{"formula": "gamma-Cd(OH)2", "xc": "r2SCAN+D4", "magnetic moment per atom [μB per atom]": 0.0}
{"formula": "intermetallic YPaPt2", "sg": "Pmc2_1, orthorhombic", "xc": "DFT-r2SCAN", "mass density [g cm⁻³]": 13.39, "atomisation energy per atom [eV/atom]": 6.65, "DOS at EF [per eV per atom]": 0.869}
{"formula": "NiF3", "sg": "R-3", "xc": "r2SCAN+U", "calculated direct band gap [eV]": 1.60}
{"formula": "intermetallic Rh3CdPb2", "sg": "P6/mmm, hexagonal", "xc": "DFT-r2SCAN", "magnetic moment per atom [μB per atom]": 0.0}
{"formula": "rhenium beryllium boride (ReBeB)", "sg": "Pnma, orthorhombic", "xc": "DFT-PBE", "formation energy [eV/atom]": -0.3}
{"formula": "Ra2NdBiO6", "sg": "C2/m", "xc": "DFT-r2SCAN", "mass density [g cm⁻³]": 8.67, "decomposition energy ΔEd (compound minus competing phases) [meV/atom]": -102}
{"formula": "Mg(ClO4)2", "sg": "P-1, triclinic", "xc": "r2SCAN+rVV10", "magnetic moment per atom [μB per atom]": 0.0}
{"formula": "GeO2", "sg": "Pa-3, cubic", "measured": "GeO2 (amorphous): optical gap = 5.6 eV (absorption edge, fused glass)", "xc": "DFT-HSE06", "calculated Eg [eV]": 3.2}
{"formula": "SbAsS3", "sg": "P2_1/c, monoclinic", "case": "species: O2, start: crystal", "xc": "DFT-r2SCAN", "O2 mass uptake (step 1) [%]": 13.7}
{"formula": "barium antimonide (BaSb2)", "sg": "P2_1/m, monoclinic", "xc": "DFT-r2SCAN", "mass density [g cm⁻³]": 5.82, "decomposition energy ΔEd (compound minus competing phases) [meV/atom]": -2, "atomisation energy per atom [eV/atom]": 3.27, "DOS at EF [per eV per atom]": 0.067}
{"formula": "orthorhombic LaLuO3", "xc": "DFT-PBE", "V/N [Å3/atom]": 15}
{"formula": "double perovskite Cs2NaVCl6", "measured": "volume = 27.72 Å³/atom (296 K, diffraction)", "xc": "DFT-PBE", "V/N [Å3/atom]": 29}
{"formula": "potassium cobalt iron sulfide (KCoFeS2)", "sg": "I-4m2, tetragonal", "xc": "DFT-r2SCAN", "formation energy [eV/atom]": -0.8}
{"formula": "AuMo3SeI5", "sg": "P-1", "xc": "DFT-HSE06", "calculated Eg [eV]": 2.3}
{"formula": "yttrium niobium beryllium sulfide (Y2NbBe4S)", "sg": "R3m, rhombohedral", "xc": "DFT-r2SCAN", "formation energy [eV/atom]": -0.4}
{"formula": "InAlSiS4", "sg": "P-42c", "xc": "DFT-r2SCAN", "calculated Eg [eV]": 0.9}